C2H6Hg2O6S2 (space group C2/c, monoclinic), pressurized to 6 GPa; DD-RSH-CAM; theoretical Eg 5.60 eV
Ga4As3F3 (space group Cm, monoclinic); WC; formation energy -1.21 eV/atom
CBr4N2S3 (space group Pna21, orthorhombic); TASK (remark: doubtful); direction-averaged hole mass mh (harmonic mean) 3.308 m0
Fe5Co2Ni (space group P42/mmc, tetragonal); DFT-PBEsol; formation energy 0.01 eV/atom
HfAuZn4 (space group P6/mmm, hexagonal); HSE12; theoretical Eg 0.00 eV
Au2InSn (space group P4/mmm); DFT (r2SCAN); cell volume per atom 21.3 A^3/atom
YMn2C2 (space group I4/mmm, tetragonal), without spin polarization; DFT-PBEsol; cell volume per atom 11.3 A^3/atom
C16H10HgN4O2 (space group P-1, triclinic); HSE12s; theoretical Eg 2.63 eV
titanium dioxide(B) (space group C2/m, monoclinic), uniaxial [100] strain of +1%, laterally clamped; CHGNet 0.3.0 (machine-learned potential); strain-induced change in total energy 0.916 meV per atom; stress along the uniaxial loading direction (positive for tension) 2.338 GPa
TiSe (space group Pnma); DFT (r2SCAN); lattice parameter a 6.466 Å; b 3.482 Å; c 6.242 Å; mass per unit volume 5.995 g/cm^3; mean nearest-neighbour distance 2.535 Å [lab value: a = 6.462, b = 3.494, c = 6.222 Å (X-ray diffraction, on the paper's own axes)]
Sc3CoGa3Ge2 (space group P-62m, hexagonal), -1.5% uniaxial deformation along [1-100]; hybrid DFT (HSE06); theoretical Eg 0.00 eV
Mg5Pt6Al (space group Immm, orthorhombic); r²SCAN+rVV10; mean density of states in a window of roughly ±0.4 eV centred on EF 0.213 states/eV per atom